LiCa₂LaSe₄ (P2/m, monoclinic) | HSE06 | calculated minimum direct band gap 2.11 eV | calculated fundamental gap including spin–orbit effects 2.01 eV
SiBrCl (Cc, monoclinic) | HSE06 | calculated minimum direct band gap 2.71 eV | calculated fundamental gap including spin–orbit effects 2.71 eV
orthorhombic distrontium germanide | GW (G0W0 from r²SCAN) | calculated minimum direct band gap 0.95 eV | Z(VBM) 0.72 | quasiparticle weight at the conduction band minimum 0.74 | calculated fundamental gap including spin–orbit effects 0.95 eV | calculated SOC-corrected minimum direct gap 0.95 eV
SrIn₂F₆ (C2/c, monoclinic) | HSE06 | calculated minimum direct band gap 3.90 eV | calculated fundamental gap including spin–orbit effects 3.85 eV
CaPb₂UO₆ (P2₁/c, monoclinic) | HSE06 | calculated minimum direct band gap 3.29 eV | calculated fundamental gap including spin–orbit effects 3.03 eV | calculated SOC-corrected minimum direct gap 3.08 eV
Mg₂MnWO₆ (R3, rhombohedral) | HSE06 | calculated minimum direct band gap 3.29 eV | calculated fundamental gap including spin–orbit effects 3.13 eV
Li₃Nd₂YSe₆ (C2/m, monoclinic) | r2SCAN (remark: 4f levels left out) | calculated minimum direct band gap 2.30 eV
Ni2S3 (R-3) | HSE06 | calculated minimum direct band gap 0.46 eV
TlBa₂PuO₆ (C2/m, monoclinic) | HSE06 | calculated minimum direct band gap 2.25 eV
C14H14CdN4S2 (P21/c) | HSE06 | calculated minimum direct band gap 4.50 eV | calculated fundamental gap including spin–orbit effects 4.49 eV
CsTl₂VSe₄ (I-42m, tetragonal) | r²SCAN+rVV10 | calculated minimum direct band gap 1.87 eV | calculated fundamental gap including spin–orbit effects 1.84 eV
Sr₄HfN₄ (P-1, triclinic) | HSE06 | calculated minimum direct band gap 1.88 eV | calculated fundamental gap including spin–orbit effects 1.75 eV | calculated SOC-corrected minimum direct gap 1.88 eV
MgGeO3 (P21/m) | r²SCAN+rVV10 | calculated minimum direct band gap 4.02 eV [measured: MgGeO3 (Pbca): optical gap 5.68 eV (polycrystal, 295 K, diffuse reflectance)]
KTlCu₂Cl₄ (I222, orthorhombic) | HSE06 | calculated minimum direct band gap 4.17 eV | calculated fundamental gap including spin–orbit effects 3.40 eV | calculated SOC-corrected minimum direct gap 3.40 eV
AgBS2 (C2/c) | HSE06 | calculated minimum direct band gap 2.77 eV | calculated fundamental gap including spin–orbit effects 2.39 eV
BaCaGaF7 (P2/c) | HSE06 | calculated minimum direct band gap 8.53 eV | calculated fundamental gap including spin–orbit effects 8.53 eV
TlSrI₃ (Cmcm, orthorhombic) | r²SCAN+rVV10 | calculated minimum direct band gap 3.85 eV | calculated fundamental gap including spin–orbit effects 3.24 eV
CsTl₂Zn₂Cl₇ (R32, rhombohedral) | HSE06 | calculated minimum direct band gap 4.93 eV | calculated fundamental gap including spin–orbit effects 4.56 eV | calculated SOC-corrected minimum direct gap 4.66 eV
C₁₆H₁₂Cl₂O₂ (P-1, triclinic) | r²SCAN+rVV10 | calculated minimum direct band gap 2.80 eV
C₁₄H₈O₃ (P2₁2₁2, orthorhombic) | HSE06 | calculated minimum direct band gap 3.99 eV | calculated fundamental gap including spin–orbit effects 3.87 eV
scandium arsenate (Cmcm, orthorhombic) | HSE06 | calculated minimum direct band gap 5.19 eV | calculated fundamental gap including spin–orbit effects 5.01 eV
HgSn₂Br₆ (C2/m, monoclinic) | r²SCAN+rVV10 | calculated minimum direct band gap 2.31 eV | calculated fundamental gap including spin–orbit effects 2.03 eV
C₄H₆Cl₄Cu₄N₄ (P2₁/c, monoclinic) | r²SCAN+rVV10 | calculated minimum direct band gap 0.53 eV
Na₃DyTm₂Te₆ (C2/m, monoclinic) | HSE06 (remark: 4f levels left out) | calculated minimum direct band gap 2.51 eV | calculated fundamental gap including spin–orbit effects 1.50 eV | calculated SOC-corrected minimum direct gap 2.37 eV